Simulation summary

| crystal | symmetry | case | method | remark | volume [Å³ per atom] | experimental value |
|---|---|---|---|---|---|---|
| tetragonal MgGeSe2 | No. 99 | - | rVV10 | - | 26.3 | - |
| monoclinic HfTiNi2Si4 | No. 6 | +1% uniaxial strain along [100] | PBE | - | 14.4 | - |
| Hg2PbSnS4 | Cmmm | - | PET-OMAD-S (machine-learned potential) | - | 22.2 | - |
| monoclinic TaMo3N4 | No. 10 | - | LDA | - | 9.8 | - |
| tetragonal Hf4N3 | No. 139 | -1% biaxial strain in the (001) plane | SevenNet-l3i5 (machine-learned potential) | - | 13.2 | - |
| orthorhombic AgCuAs2S2 | No. 31 | -1% uniaxial strain along [100] | PET-OMAD-S (machine-learned potential) | - | 20.6 | - |
| cubic KBiZr2O6 | No. 225 | - | PBE | - | 14.4 | - |
| monoclinic MgZnO2 | No. 12 | at 5 GPa | SevenNet-0 (machine-learned potential) | - | 9.6 | - |
| trigonal ZrMoN2 | No. 164 | - | PBE | - | 11.2 | - |
| CoPd3 | P4/mmm | at 8 GPa | EAM (force field) | - | 13.4 | - |
| MgMn | Pm-3m | - | MACE-MPA-0 (machine-learned potential) | not the ground state | 16.9 | - |
| rhombohedral Pb4S2SeTe | No. 160 | - | MACE-MPA-0 (machine-learned potential) | - | 29.9 | - |
| marcasite-type RuSb2 | No. 58 | - | PBE | - | 22.4 | volume = 21.05 Å³/atom (diffraction) |
| rhombohedral C | No. 166 | - | rev-vdW-DF2 | - | 9.0 | C (Fd-3m): volume = 5.67 Å³/atom (303 K, diffraction) |
| hexagonal Cs6NiCdO2 | No. 187 | -1% biaxial strain in the (10-10) plane | MACE-MPA-0 (machine-learned potential) | - | 48.5 | - |
| cubic perovskite TlMnF3 | - | +0.75% uniaxial strain along [001] | PBE | - | 16.0 | - |